F$_{2}$H$_{18}$N$_{2}$PdSn$_{6}$ (C2/m), at 3 GPa; GW (G0W0 from PBE); calculated band gap 3.2 eV
La$_{4}$S$_{7}$Sb (P$\bar{4}$m2); r²SCAN; calculated band gap 0.0 eV
PbMn2F6 (P-31m), spins alternating (11-20) planes; r²SCAN; calculated band gap 3.0 eV
ordered In$_{0.75}$Ga$_{0.25}$Sb (I$\bar{4}$2m), -2% uniaxial strain along [110]; HSEsol; calculated band gap 0.2 eV
CaIrPtSn$_{4}$Sr (Amm2), +0.5% biaxial strain in the (001) plane; HSE06; calculated band gap 0.0 eV
CoSbTi$_{2}$ (P2$_{1}$/m), on the lattice of Zr2CoSb; HISS; calculated band gap 0.0 eV
NbO$_{5}$V (P4/nmm), +1.5% uniaxial strain along [100], other dimensions held; MN12-SX; calculated band gap 3.1 eV
sanmartinite (O$_{4}$WZn); HSE06; calculated band gap 4.5 eV
HgS$_{4}$SnTl$_{2}$ (C2), on the lattice of Cs2HgSnS4; HSE06; calculated band gap 2.6 eV
PdSe$_{2}$ (C2/m); AM05; calculated band gap 0.0 eV; vs measured: PdSe2 (layered pentagonal, Pbca): band gap 0.49 eV (300 K, photoconductor spectral response)
antiperovskite InNSc$_{3}$ (Pm$\bar{3}$m), +1.2% biaxial strain in the (111) plane; PBEsol; calculated band gap 0.0 eV
Mo$_{3}$Nb$_{2}$Ta (I4/mmm), I4/mmm order with 56% unlike pairs; HSE06; calculated band gap 0.0 eV
FeZn$_{5}$Zr$_{6}$ (Immm); HSE06; calculated band gap 0.0 eV
CsRbCu6Se4 (Cm); HSE06; calculated band gap 1.1 eV
ordered Ba$_{0.5}$Ca$_{0.5}$Se$_{0.5}$Te$_{0.5}$ (R3m); HSE06; calculated band gap 2.3 eV
Br$_{6}$CsV (F$\bar{4}$3m), on the lattice of CsVCl6; PBEsol; calculated band gap 0.2 eV
RbZnCrF6 (P312); SCAN0; calculated band gap 7.8 eV
As$_{2}$In$_{3}$NaSe$_{2}$ (P$\bar{4}$m2), on the lattice of CuIn3As2Se2; PBE0; calculated band gap 2.2 eV
C$_{12}$H$_{10}$Cl$_{2}$HgN$_{2}$O$_{4}$ (P$\bar{1}$); r2SCANh; calculated band gap 3.5 eV
Cu$_{2}$In$_{2}$S$_{5}$Zn (Cm); SG4 (remark: doubtful: the gap is so narrow that the bands may be crossed or inverted); calculated band gap 0.0 eV
CaCu$_{2}$Sn$_{2}$ (I4/mmm); HSE06; calculated band gap 0.0 eV
GaRbTe$_{2}$ (Ama2); r²SCAN; calculated band gap 1.5 eV
beta-Li$_{3}$O$_{4}$P, -2% uniaxial strain along [100]; r²SCAN; calculated band gap 6.8 eV; vs measured: unstrained Li3O4P (γ, Pnma): band gap 8.0 eV (single crystal)
C$_{14}$H$_{8}$Fe$_{2}$N$_{6}$O$_{4}$S$_{4}$ (P$\bar{1}$), at 2 GPa; SCAN; calculated band gap 1.7 eV